Volume: calculated and measured

rock-salt AgBr (Fm-3m). Calculations give 24.9 Å³/atom with DFT-PBE, 24.73 Å³/atom with PBE0, 24.78 Å³/atom with DFT-HSE06, 21.77 Å³/atom with DFT (LDA) and 22.82 Å³/atom with DFT-PBEsol. Experiment gives 24.07 Å³/atom (diffraction) and 24.04 Å³/atom (diffraction).

UCo4B4 (P42/nmc). Calculations give 9.75 Å³/atom with DFT-r2SCAN and 9.68 Å³/atom with DFT-PBE. Experiment gives 10.16 Å³/atom (diffraction).

C8H10ClN3O (P-1). Calculations give 9.896 Å³/atom with r2SCAN+D3(BJ), 11.2 Å³/atom with BEEF-vdW, 9.935 Å³/atom with rVV10 and 9.8 Å³/atom with r2SCAN+rVV10. Measurements give 10.06 Å³/atom (150 K, diffraction).

Sr8Fe8O23 (I4/mmm). Calculations give 11.68 Å³/atom with DFT-HSE06, 11.64 Å³/atom with DFT-r2SCAN and 11.8 Å³/atom with r2SCAN+U. Measurements give 11.79 Å³/atom (diffraction).

(C6H6O2)(C10H2N4) (P-1). Calculations give 10.67 Å³/atom with r2SCAN+rVV10. In the lab it is 11.19 Å³/atom (100 K, diffraction).

C20H14CdO10 (P-1). Calculations give 9.5 Å³/atom with r2SCAN+rVV10. Experiment gives 9.88 Å³/atom (110 K, diffraction).

Li2AuTl (F-43m). Calculations give 17.16 Å³/atom with SCAN, 18.49 Å³/atom with PW91, 18.34 Å³/atom with DFT-PBE, 17.84 Å³/atom with DFT-r2SCAN and 17.42 Å³/atom with DFT-PBEsol. Measurements give 17.56 Å³/atom (diffraction).

KAl3(SO4)2(OH)6 (R-3m). Calculations give 9.53 Å³/atom with PBE0, 9.36 Å³/atom with LAK, 9.55 Å³/atom with DFT-HSE06, 9.85 Å³/atom with DFT-PBE and 9.31 Å³/atom with DFT-PBEsol. In the lab it is 9.32 Å³/atom (diffraction).

C2H2N8O3Pb (C2/c). Calculations give 10.44 Å³/atom with r2SCAN+rVV10. Measurements give 10.68 Å³/atom (293 K, diffraction).

C5H9N2O8Tb (C2221). Calculations give 10.27 Å³/atom with r2SCAN+rVV10. Measurements give 10.54 Å³/atom (296 K, diffraction).

H2BOF3·H2O (P21/c). Calculations give 8.16 Å³/atom with r2SCAN+rVV10. In the lab it is 8.92 Å³/atom (diffraction).

orthorhombic CsPbBr3 (Pnma). Calculations give 34.21 Å³/atom with DFT (LDA), 39.59 Å³/atom with DFT-HSE06, 41.14 Å³/atom with PBE0, 40.43 Å³/atom with DFT-PBE and 38.48 Å³/atom with DFT-r2SCAN. Experiment gives 39.66 Å³/atom (293 K, diffraction) and 39.83 Å³/atom (diffraction).

flinkite (Mn3(AsO4)(OH)4). Calculations give 10.44 Å³/atom with r2SCAN+U. In the lab it is 10.31 Å³/atom (293 K, diffraction).

Fe12N5 (P-31m). Calculations give 10.23 Å³/atom with DFT-r2SCAN. Measurements give 9.40 Å³/atom (diffraction).

MgI2 (P-3m1). Calculations give 40.09 Å³/atom with DFT-PBE. Measurements give 34.18 Å³/atom (150 K, diffraction).

Cs5Cu3I2Cl6 (Cmcm). Calculations give 32.45 Å³/atom with r2SCAN+rVV10. In the lab it is 33.86 Å³/atom (300 K, diffraction).